Simulation summary

In the lab, MnO2 (C2/m) shows a volume of 9.73 Å³/atom (diffraction).
Task: estimate the HSE result for γ-MnO2 (C2/m, No. 12) (remark: not the ground state).
Answer: volume 9.6 Å³/atom

Task: estimate the PET-OMat-S (machine-learned potential) result for W2MoVO8 (Cmmm, No. 65) (remark: doubtful: it relaxed to a cell whose proportions differ from the given one's by over 8%).
Answer: volume 11.9 Å³/atom

Q: What does r²SCAN give for Pt5Cu (Pm, No. 6)?
A: The volume is 14.9 Å³/atom.

Q: What does MACE-MPA-0 (machine-learned potential) give for SnGe4Se2Te3 (R3m, No. 160)?
A: The volume is 27.1 Å³/atom.

Q: What does r²SCAN give for RbCo2Se2 (I4/mmm) (remark: doubtful: it relaxed to a cell whose proportions differ from the given one's by over 8%)?
A: The volume is 21.9 Å³/atom.

Measurements on SrO2 (I4/mmm) find a volume of 13.76 Å³/atom (diffraction).
Q: What does r²SCAN give for SrO2 (Immm, No. 71)?
A: The volume is 15.2 Å³/atom.

Task: estimate the rev-vdW-DF2 result for HfTaPtS6 (Cm, No. 8) (remark: doubtful: it relaxed to a cell whose proportions differ from the given one's by over 8%).
Answer: volume 20.1 Å³/atom

Task: estimate the MACE-MPA-0+D3(BJ) (machine-learned potential) result for Bi3AsSe3 (P21/m, No. 11).
Answer: volume 29.1 Å³/atom

Q: What does GGA-PBEsol give for CaMgSc2Zn4 (R-3m, No. 166)?
A: The volume is 18.8 Å³/atom.

Q: What does GGA-PBEsol give for Sr4Ni4Sn2Si3Ge3 (Cm, No. 8)?
A: The volume is 19.7 Å³/atom.

Task: estimate the GGA-PBEsol result for Sr2Pd5AuGa2 (P4mm, No. 99).
Answer: volume 19.5 Å³/atom

Q: What does r2SCAN+rVV10 give for PdNiSb (F-43m, No. 216)?
A: The volume is 16.9 Å³/atom.

In experiments on WN (P-6m2), the volume is 10.23 Å³/atom (diffraction).
Q: What does GGA-PBEsol give for WN (Pm-3m)?
A: The volume is 11.4 Å³/atom.

Task: estimate the SevenNet-l3i5 (machine-learned potential) result for BaCaHgBi2 (Cmc21, No. 36).
Answer: volume 35.6 Å³/atom

Task: estimate the HSE result for Hg2Mg2Zn2SSe5 (Cm, No. 8).
Answer: volume 25.6 Å³/atom

Task: estimate the PET-OMat-S (machine-learned potential) result for MgAu2AgAl2 (P-3m1, No. 164).
Answer: volume 17.2 Å³/atom

Q: What does r2SCAN+rVV10 give for W2O3I4 (C2/m, No. 12)?
A: The volume is 25.7 Å³/atom.

Q: What does GGA-PBEsol give for CaSn2Bi2 (R-3m)?
A: The volume is 31.4 Å³/atom.

Q: What does GGA-PBEsol give for Ga8AsN7 (Fm-3m, No. 225)?
A: The volume is 10.6 Å³/atom.

Q: What does CHGNet 0.3.0 (machine-learned potential) give for PbMn2O6 (P-31m, No. 162) (remark: not the ground state)?
A: The volume is 11.4 Å³/atom.

Task: estimate the GGA-PBEsol result for Mg4La2AuAg (Amm2, No. 38).
Answer: volume 24.2 Å³/atom

Task: estimate the r²SCAN result for CrIr2Ru3 (Amm2, No. 38).
Answer: volume 13.5 Å³/atom

Task: estimate the PET-OMat-S (machine-learned potential) result for Pb2CdSnTe4 (P4/mmm, No. 123).
Answer: volume 33.3 Å³/atom

When HgPo (Fm-3m) is measured, the volume is 30.52 Å³/atom (diffraction).
Q: What does r²SCAN give for HgPo (P3121, No. 152)?
A: The volume is 34.8 Å³/atom.